First-principles data

When CdAlSbTe (R3m) (light: lamp, lifetime: 1, gap: G0W0, bands: semilocal) is calculated with G0W0 from r2SCAN, with r2SCAN's spin-orbit correction, the theoretical absorber band gap in the cell is 1.69 eV.

When Ag3AsS4 (Pmn21) is calculated with HSE06, with r2SCAN's spin-orbit correction, the theoretical absorber band gap in the cell is 1.70 eV.

When Ag2ZnSnTe4 (I-4) is calculated with HSE06, with r2SCAN's spin-orbit correction, the theoretical absorber band gap in the cell is 0.72 eV.

When Sr2Sn (Fm-3m) (light: 638, lifetime: 1, gap: HSE06, bands: semilocal) is calculated with HSE06, with r2SCAN's spin-orbit correction, the theoretical absorber band gap in the cell is 0.84 eV.

When MgCdGe2As4 (I-4) is calculated with HSE06, with r2SCAN's spin-orbit correction, the theoretical absorber band gap in the cell is 1.06 eV.

When ZnAs2 (No. 14) is calculated with HSE06, with r2SCAN's spin-orbit correction, the theoretical absorber band gap in the cell is 0.92 eV. In experiments on ZnAs2 (P21/c), the band gap is 1.05 eV (monoclinic, exciton optical spectroscopy).

When MgGeAsP (I212121) (light: 520, lifetime: 1, gap: HSE06, bands: semilocal) is calculated with HSE06, with r2SCAN's spin-orbit correction, the theoretical absorber band gap in the cell is 1.91 eV.

When RbGe3As3 (No. 62) is calculated with HSE06, with r2SCAN's spin-orbit correction, the theoretical absorber band gap in the cell is 1.22 eV.

We ran HSE06, with r2SCAN's spin-orbit correction on Cu3PSe3S (No. 8) and found that its theoretical absorber band gap in the cell is 1.46 eV.

When MgCaSrP2 (No. 36) is calculated with HSE06, with r2SCAN's spin-orbit correction, the theoretical absorber band gap in the cell is 1.82 eV.

When Ga2AlTe3 (C2/m) is calculated with HSE06, with r2SCAN's spin-orbit correction, the theoretical absorber band gap in the cell is 1.86 eV.

We ran HSE06, with r2SCAN's spin-orbit correction on Ta2Ba4O9 (No. 176) and found that its theoretical absorber band gap in the cell is 5.58 eV.

We ran HSE06, with r2SCAN's spin-orbit correction on InAsTe (No. 62) and found that its theoretical absorber band gap in the cell is 0.70 eV.

We ran HSE06, with r2SCAN's spin-orbit correction on SnBe2GeAs4 (No. 82) and found that its theoretical absorber band gap in the cell is 1.19 eV.

We ran HSE06, with r2SCAN's spin-orbit correction on IrSbTe (No. 198) and found that its theoretical absorber band gap in the cell is 1.20 eV.

When AlN (F-43m) is calculated with HSE06, without spin-orbit coupling, the theoretical absorber band gap in the cell is 4.56 eV. Experimentally, it has a band gap of 5.34 eV (zincblende).